Task: estimate the rev-vdW-DF2 result for Sn3WS3Se5 [P3m1].
Answer: density 6.034 g/cm³, mean nearest-neighbour distance 2.624 Å, cell length a 3.687 Å, unit-cell parameter c 24.10 Å and average nearest-neighbor distance at the 6-coordinate W site 2.557 Å

Task: estimate the DFT-LDA result for GaBPSb [P3m1] (remark: without LO-TO splitting).
Answer: ω_max(Γ) 677 1/cm

Q: What does revPBE give for ZnCo [P-6m2]?
A: The net magnetization is 0.71 μB/atom.

Task: estimate the optB88-vdW result for MoNbS3Se [P3m1].
Answer: volume per atom 19.7 Å³ per atom

Q: What does r²SCAN give for SnGe3 [P-6m2] (+2% isotropic strain within the (0001) plane)?
A: The cell length a is 4.257 Å, the unit-cell parameter c is 13.59 Å, the density is 5.241 g/cm³, the mean nearest-neighbour distance is 2.510 Å, the distance from tin to the closest atom in its first coordination shell is 2.624 Å and the distance from Sn to its farthest first-shell neighbor is 2.847 Å.

Task: estimate the DFT-LDA result for Al4N3F3 [C2] (remark: doubtful: it includes the strain energy of another functional's geometry).
Answer: heat of formation -2.24 eV per atom

Q: What does GGA-PBE give for ZnMgCaN2 [P2/c] (remark: doubtful)?
A: The low-frequency dielectric constant is 24.7.

Task: estimate the PBE+U result for Sr3Ni2O5F2 [I4/mmm].
Answer: heat of formation -2.50 eV per atom

Q: What does LAK give for Sn2ZnCa [P4/mmm]?
A: The electronic DOS in a window of about ±0.2 eV centered on the Fermi energy is 0.445 states/eV per atom.

Task: estimate the r2SCAN+rVV10 result for BaGeCO [P3m1].
Answer: volume per atom 20.2 Å³ per atom

Task: estimate the GGA-PBEsol result for InAl3P4 [P-43m] (-0.5% [001] uniaxial strain).
Answer: lowest Γ-point phonon frequency excluding acoustic modes (imaginary reported as negative) 90.93 1/cm

Task: estimate the HSE result for a sheet of MoWSe4 (uniaxial strain of +1.2% in the sheet plane, transverse to the shortest primitive vector).
Answer: calculated energy band gap 2.04 eV

Task: estimate the rigid-ion Morse (force field) result for Zn2MgO3 [P3m1] (-0.75% isotropic strain within the (0001) plane).
Answer: strain energy per atom 0.725 meV atom⁻¹ and mean in-plane stress (negative in compression) -1.326 GPa

Experiment gives LaVO3 (Pnma) a volume of 12.08 Å³/atom (diffraction).
Task: estimate the GGA-PBEsol result for lanthanum vanadite [R-3c].
Answer: volume per atom 11.8 Å³ per atom

Q: What does DFT-LDA give for MoWSi2C4 [P3m1]?
A: The electronic DOS in a window of about ±0.2 eV centered on the Fermi energy is 0.387 states/eV per atom.

Task: estimate the PET-OMat-S (machine-learned potential) result for La2FeAlO6 [P4/mmm].
Answer: volume per atom 11.3 Å³ per atom